First-principles data

With DFT-PBE, we obtain for tetragonal WTaO₄(100) (space group P-42₁m) (thickness t = 5.0 Å) a surface energy of 1.3 J/m².

Calculations on a neutral In vacancy (VIn) in rhombohedral InAlO₃ (space group R32) (40-atom supercell, elemental reference states) with revPBE (remark: doubtful: it includes the strain energy of another functional's geometry) yield a formation energy of 6.4 eV.

With SevenNet-0 (machine-learned potential), we obtain for monoclinic CdGa₂S₄ (space group C2) a volume of 24 Å³ per atom. In the lab, CdGa2S4 (I-4) shows a volume of 22.37 Å³/atom (diffraction).

With DFT-PBE, we obtain for the (001) surface of Pd (space group Fm-3m) (7.8 Å film) a density of states within about 0.2 eV of the Fermi level of 2.170 states/eV per atom.

Calculations on tetragonal NbN (space group I4₁md) with DFT-PBE yield a lattice constant a of 2.910 Å and a lattice constant c of 10.33 Å.

Calculations on neutral antisite In on the Sb sublattice (InSb) (site 2 of 3) in orthorhombic In₃GaAsSb₃ (space group Pmm2) (32 atoms/cell) with DFT-PBEsol yield a mean outward shift of the defect site's first shell of neighbours of -0.026 Å and a largest shift of a host atom of 0.126 Å.

Calculations on tetragonal HfZr₄O₁₀(101) (space group I4/m) (thickness t = 8.5 Å) with DFT-PBEsol yield a mean distance to the nearest neighbour of 2.028 Å, a distance between the film's outermost nuclei of 8.265 Å and a shortest distance between two atoms of 1.937 Å.

With SCAN, we obtain for trigonal Mg₂AsI(11-20) (space group P3m1) (thickness t = 4.1 Å) an ionization energy of 5.2 eV.

Calculations on rhombohedral In₄Te₃(10-11) (space group R-3m) (thickness t = 11.1 Å) with DFT (r2SCAN) yield a work function of 4.3 eV.

Calculations on a neutral As-on-Al antisite in rock-salt AlAs (space group Fm-3m) (54-atom cell, Al-rich) with DFT-PBEsol (remark: doubtful) yield a formation energy of 1.3 eV.

With DFT (r2SCAN), we obtain for tetragonal AlB₂N₃ (space group I-4m2) a theoretical band gap of 3.8 eV.

Calculations on orthorhombic Ga₃PAsSb(100) (space group Imm2) (thickness t = 8.1 Å) with DFT-PBE yield a surface energy of 0.5 J/m².

With PET-OMat-S (machine-learned potential), we obtain for monoclinic Sn₃GeTe₂Se₂ (space group Cm) a bulk modulus of 26 GPa.

Calculations on monoclinic Sc₄AlN₅(100) (space group C2/m) (thickness t = 4.5 Å) with DFT-PBEsol yield a mean distance to the nearest neighbour of 1.961 Å, a distance between the film's outermost nuclei of 2.989 Å and a shortest distance between two atoms of 1.885 Å.

Calculations on In on the Ga site (InGa) in CuPt-ordered GaAlAs₂ (site fraction 1/7) with DFT (LDA) (remark: doubtful: it includes the strain energy of another functional's geometry) yield a substitution energy of 0.3 eV.

Calculations on a (001) film of ZrO2 (about 8 Å thick, with Hf for the outermost Zr) with HSE06@PBE yield a theoretical smallest direct gap of 5.109 eV.

Calculations on monoclinic BaSeS (space group Cc) with PBE+D3 (remark: doubtful: it includes the strain energy of another functional's geometry) yield a formation energy of -1.5 eV per atom.

Calculations on a 2D form of In₆Se₅S with DFT-PBEsol (remark: doubtful) yield an electron affinity of 4.4 eV.

With r2SCAN+rVV10, we obtain for ZrGeSi4N8 (space group Pm) a theoretical band gap of 3.1 eV.

With DFT (r2SCAN), we obtain for the (010) surface of α-ZrSi (space group Pnma) (9.5 Å film) (remark: doubtful: it includes the strain energy of another functional's geometry) a surface energy of 1.8 J/m².

Calculations on NbWSi4 (space group Cmmm) with DFT-PBE yield a formation energy of -0.4 eV per atom.

With CHGNet 0.3.0 (machine-learned potential), we obtain for monoclinic Ca₂VN₃ (space group C2/c) a volume of 14 Å³ per atom. As measured, it has a volume of 14.09 Å³/atom (293 K, diffraction).

Calculations on tetragonal HfO₂ (with +0.75% equibiaxial strain applied parallel to (001)) with hybrid DFT (HSE06) yield a theoretical widest gap near the Fermi level of 6.200 eV and a theoretical gap between filled and empty levels of 6.200 eV. As measured, unstrained HfO2 (phase not stated) has a band gap of 5.68 eV (approximate value).

With DFT (r2SCAN), we obtain for rhombohedral MgCdSTe(11-20) (space group R3m) (thickness t = 8.6 Å) an electron affinity of 3.7 eV.